Task: estimate the optB86b-vdW result for Al4P4SZn in R3m, No. 160 (fixed ZnGa4P4S cell).
Answer: calculated band gap 1.61 eV

Q: What does rSCAN give for vanadium sulfide (VS) in P-6m2, No. 187 (fixed NbS cell)?
A: The calculated band gap is 0.00 eV.

Q: What does mBJ give for Cd2S3Se3Zn4 in P3m1, No. 156 (biaxially strained by -0.5% in the (10-10) plane)?
A: The calculated band gap is 2.12 eV.

Task: estimate the r2SCANh+SOC result for GaO4Sb in C2/m, No. 12 (fixed ScSbO4 cell).
Answer: calculated band gap 2.02 eV

Task: estimate the optB88-vdW+U result for Br2ClCr in P1, No. 1.
Answer: calculated band gap 1.91 eV

Task: estimate the HISS result for GeO2 in Fm-3m.
Answer: calculated band gap 2.16 eV
In experiments on GeO2 (rutile, P42/mnm), the band gap is 4.68 eV.

Task: estimate the HSE06 result for CaMnO8S2 in C2/m, No. 12.
Answer: calculated band gap 5.95 eV

Task: estimate the HSE06 result for magnesium hafnium oxide (MgHfO3) in R3c, No. 161.
Answer: calculated band gap 6.93 eV

Task: estimate the HSEsol result for magnesium manganese silicide (MgMnSi) in P4/nmm, No. 129 (remark: not the ground state).
Answer: calculated band gap 0.00 eV

Q: What does PBEsol+DMFT give for Cl2PRh in P3m1, No. 156?
A: The calculated band gap is 2.05 eV.

Task: estimate the HSE06 result for CdSnO3 in C2/m.
Answer: calculated band gap 2.36 eV
When CdSnO3 (Pnma) is measured, the optical gap is 3.0 eV (at an unstated temperature).

Q: What does HSE06 give for calcium yttrium selenide (CaYSe2) in R-3m, No. 166?
A: The calculated band gap is 0.00 eV.

Task: estimate the HSE06 result for FePd2Pt in Fmmm.
Answer: calculated band gap 0.00 eV

Task: estimate the HSE06 result for CsAgMgTe2 in I-4m2 (+3% uniaxial strain along [100]).
Answer: calculated band gap 2.37 eV

Task: estimate the r2SCANh result for As3Ga4In2Sb3 in P3m1, No. 156.
Answer: calculated band gap 0.38 eV

Q: What does HISS give for zirconium titanium germanide (ZrTiGe) in I4/mmm, No. 139?
A: The calculated band gap is 0.00 eV.